| Compound | Space group | System | Functional | Volume [Å³/atom] | observed |
|---|---|---|---|---|---|
| AgCu2Sn | Amm2 | - | PET-OMat-S (machine-learned potential) | 16.3 | - |
| Zr2Ti3Ir | R-3m, No. 166 | - | HSE06 hybrid DFT | 18.2 | - |
| K2NbO3F | I4mm, No. 107 | - | SevenNet-0 (machine-learned potential) | 16.1 | - |
| La4SnSe3 | I4/mmm, No. 139 | +0.8% uniaxial strain along [100] | DFT (PBEsol) | 29.2 | - |
| Nb2Os3Sn2 | R3m, No. 160 | - | DFT-LDA | 17.5 | - |
| Sr3MgO | Pm-3m | - | BLYP | 30.7 | - |
| MoAs2 | C2/m, No. 12 | +0.8% biaxial strain in the (001) plane | HSE06 hybrid DFT | 16.7 | unstrained MoAs2 (C2): volume 16.77 Å³/atom (diffraction) |
| AsN | C2/m, No. 12 | - | SCAN+rVV10 | 22.8 | - |
| Ta2WMoN4 | Amm2, No. 38 | - | DFT (PBEsol) | 10.3 | - |
| AlNbO4 | Cmmm, No. 65 | +3% uniaxial strain along [100] | SCAN | 10.5 | - |
| rhombohedral BiAlO3 | R3c | - | MS1 | 11.2 | - |
| BaCuSn3 | I4mm, No. 107 | - | DFT (PBEsol) | 26.0 | - |
| Ti4NiZn | P4/mmm | - | vdW-DF3-opt2 | 15.1 | - |
| V2In | I4/mmm | +1.5% uniaxial strain along [001] | HISS | 15.6 | - |
| Ga7AlS8 | P3m1, No. 156 | - | HSE06+D3(BJ) | 20.8 | - |
| Pt2RhCu3 | P4/mmm, No. 123 | - | HSE06 hybrid DFT | 13.5 | - |
| InGa2Se2 | R3m, No. 160 | - | PET-OMat-S (machine-learned potential) | 24.1 | - |
| Ga5Al3TeSe7 | P3m1, No. 156 | -0.75% biaxial strain in the (0001) plane | rVV10 | 26.1 | - |
| LaAlTa2O8 | Cmmm, No. 65 | - | MACE-MPA-0 (machine-learned potential) | 12.8 | - |
| TiV2N | P4/nmm, No. 129 | - | DFT (PBEsol) | 11.4 | - |
| Mn6InGaC2 | Fm-3m, No. 225 | - | HISS | 15.0 | - |
| WZr2TiN4 | Pmm2, No. 25 | - | GAM | 11.0 | - |
| Pb4SiGe3 | P3m1, No. 156 | - | r2SCAN meta-GGA | 31.3 | - |
| SnSiO4 | Cmmm, No. 65 | +1% biaxial strain in the (010) plane | WC | 10.3 | - |